Calculated properties

Formula, Space group, Method, Remark, Atomic volume [Å³/atom], experiment
In₄GaAlAs₆, Cm, PET-OMAD-S (machine-learned potential), -, 26.3, -
Y2BiO2, I4/mmm, MACE-MPA-0 (machine-learned potential), -, 20.5, -
ordered PdSi₀.₅Ge₀.₅, P2₁, PET-OMAD-S (machine-learned potential), doubtful: it relaxed to a cell whose proportions differ from the given one's by over 8%, 14.8, -
ordered Sn₀.₂Si₀.₃Ge₀.₅, C2, PBEsol, -, 23.8, -
NaAgRe₂O₈, I4̄, SevenNet-0 (machine-learned potential), -, 14.9, -
ScAlTaNbO8, Cm, PBEsol, -, 12.7, -
lithium-intercalated graphite (LiC₆), -, MACE-MPA-0 (machine-learned potential), -, 8.5, -
Li3Al2, R-3m, PBE, -, 16.2, -
TiSnSe₄, P2₁/m, LDA, -, 23.2, -
CaPbTi2O6, P4/mmm, SevenNet-l3i5 (machine-learned potential), -, 12.1, -
WSeTe, R3m, PET-OMat-S+D3(BJ) (machine-learned potential), -, 22.1, -
Nb₂O₅, Pbam, r²SCAN, -, 17.1, Nb2O5 (C2/c): volume 11.91 Å³/atom (diffraction)
NaYBi, I4/mmm, PET-OMAD-S (machine-learned potential), -, 31.5, -
Mg₂TiSnO₆, R3, PBE, -, 11.3, -
zinc-blende SiGe, F-43m, LDA, -, 21.1, -
YSc4AlGaN7, Cm, PBEsol, -, 11.1, -
Bi₂O₂Te, I4/mmm, SevenNet-l3i5 (machine-learned potential), -, 20.8, -
ZrMoN₂, P6̄m2, PET-MAD-S 1.6 (machine-learned potential), -, 10.8, -
tetragonal LLTO (LiLaTi₂O₆), -, PBEsol, -, 11.4, -
ordered Al₀.₂₅Ga₀.₇₅P, P4̄3m, r²SCAN, -, 20.3, -
IrPtSi₂, P2₁/m, PBE, -, 14.9, -
I-AuBr, I4₁/amd, PBE+D3(BJ), -, 28.0, volume 27.85 Å³/atom (diffraction)
Mg₂Cd₄ZnHgTe₈, Imm2, PET-OMat-S (machine-learned potential), -, 35.1, -
HgCdSeS, Pmm2, MACE-MPA-0+D3(BJ) (machine-learned potential), -, 27.5, -
Ruddlesden–Popper Cs₂CdCl₄, I4/mmm, PBE+D3(BJ), -, 33.6, volume 33.36 Å³/atom (diffraction)
Cu₂Ga₂Se₃S, I4/mmm, SevenNet-0 (machine-learned potential), -, 18.2, -
tetragonal LaC₂, -, PBEsol, -, 16.5, volume 16.95 Å³/atom (diffraction)
NaZnP, P4/nmm, PBEsol, -, 18.3, -
In4Te5S, Cm, PBEsol, -, 33.9, -
Ba₂GeSe₂Te₂, P2₁/m, r²SCAN, -, 34.7, volume 33.13 Å³/atom (diffraction)
NaBiTe₂, R3m, PBEsol, -, 39.7, -
HfTiGeSi₃, C2, r²SCAN, -, 15.5, -